{"formula": "Ba2MnFeO6", "sg": "P4/mmm, No. 123", "case": "(001) in-plane biaxial strain of +3%", "xc": "PET-OMat-S (machine-learned potential)", "cell volume per atom [A^3/atom]": 13.5}
{"formula": "TiNbVN3", "sg": "Imm2, No. 44", "case": "(100) in-plane biaxial strain of +4.5%", "xc": "DFT (LDA)", "cell volume per atom [A^3/atom]": 9.8}
{"formula": "zinc telluride", "sg": "P6_422, No. 181", "xc": "DFT-PBEsol", "cell volume per atom [A^3/atom]": 25.1, "experiment": "ZnTe (F-43m): volume 28.22 Å³/atom (diffraction)"}
{"formula": "Fe3AsO7", "sg": "R3m, No. 160", "case": "without spin polarization", "xc": "DFT-PBE", "cell volume per atom [A^3/atom]": 11.2}
{"formula": "stannite-type copper manganese tin sulfide", "case": "(100) in-plane biaxial strain of -1.5%", "xc": "PET-OMat-S (machine-learned potential)", "cell volume per atom [A^3/atom]": 20.4}
{"formula": "AlB3As4", "sg": "Imm2, No. 44", "xc": "PBE+D3(BJ)", "cell volume per atom [A^3/atom]": 19.0}
{"formula": "SrMg2Bi2", "sg": "P-3m1, No. 164", "xc": "TPSS", "cell volume per atom [A^3/atom]": 32.4}
{"formula": "Mo2SeTe3", "sg": "Pm, No. 6", "xc": "PBE+D3(BJ)", "cell volume per atom [A^3/atom]": 23.2}
{"formula": "W3MnCo4P4", "sg": "Pm", "case": "-0.8% biaxial strain in the (010) plane", "xc": "MACE-MPA-0 (machine-learned potential)", "cell volume per atom [A^3/atom]": 11.7}
{"formula": "SrMgGe", "sg": "F-43m, No. 216", "xc": "DFT-PBEsol", "cell volume per atom [A^3/atom]": 28.3}
{"formula": "Ba2SrTi3O9", "sg": "Amm2, No. 38", "xc": "SevenNet-l3i5 (machine-learned potential)", "cell volume per atom [A^3/atom]": 13.2}
{"formula": "KBiHf2O6", "sg": "I-42m, No. 121", "xc": "DFT-PBEsol", "cell volume per atom [A^3/atom]": 13.3}
{"formula": "SrPbNd4O8", "sg": "Amm2", "case": "+1.5% biaxial strain in the (010) plane", "xc": "DFT-PBE", "cell volume per atom [A^3/atom]": 17.2}
{"formula": "tungstia", "sg": "Pm-3m, No. 221", "case": "uniaxially strained by -2% along [110]", "xc": "PET-OMAD-S (machine-learned potential)", "cell volume per atom [A^3/atom]": 13.7, "experiment": "unstrained WO3 (P21/c): volume 13.24 Å³/atom (diffraction)"}
{"formula": "Hf2N2O", "sg": "C2/c, No. 15", "xc": "DFT-PBEsol", "cell volume per atom [A^3/atom]": 12.2}
{"formula": "TaNbC2", "sg": "P4/mmm, No. 123", "xc": "DFT-PBE", "cell volume per atom [A^3/atom]": 11.2}
{"formula": "elemental silicon-XII", "xc": "DFT (LDA)", "cell volume per atom [A^3/atom]": 17.4, "experiment": "Si (Fd-3m): volume 20.02 Å³/atom (298 K, diffraction)"}
{"formula": "ZrGeSi2O8", "sg": "C2, No. 5", "xc": "SevenNet-0 (machine-learned potential)", "cell volume per atom [A^3/atom]": 18.5}
{"formula": "orthorhombic sodium metatantalate", "sg": "Pnma, No. 62", "xc": "DFT-PBEsol", "cell volume per atom [A^3/atom]": 11.8, "experiment": "volume 11.74 Å³/atom (diffraction)"}
{"formula": "2H-CuGaO2", "sg": "P63/mmc", "case": "-0.8% biaxial strain in the (0001) plane", "xc": "MACE-MPA-0+D3(BJ) (machine-learned potential)", "cell volume per atom [A^3/atom]": 11.0, "experiment": "unstrained CuGaO2 (R-3m): volume 11.32 Å³/atom (diffraction)"}
{"formula": "InGaAl2O6", "sg": "R3", "case": "+0.8% biaxial strain in the (0001) plane", "xc": "MACE-MPA-0+D3(BJ) (machine-learned potential)", "cell volume per atom [A^3/atom]": 9.9}
{"formula": "Al2PAs", "sg": "P3m1, No. 156", "case": "(0001) in-plane biaxial strain of +1%", "xc": "DFT-r2SCAN", "cell volume per atom [A^3/atom]": 22.0}
{"formula": "MgCd2Zn2Se5", "sg": "C2/m, No. 12", "xc": "MACE-MPA-0 (machine-learned potential)", "cell volume per atom [A^3/atom]": 21.4}
{"formula": "HfWO5", "sg": "Pc, No. 7", "xc": "PET-OMat-S (machine-learned potential)", "remark": "doubtful", "cell volume per atom [A^3/atom]": 14.3}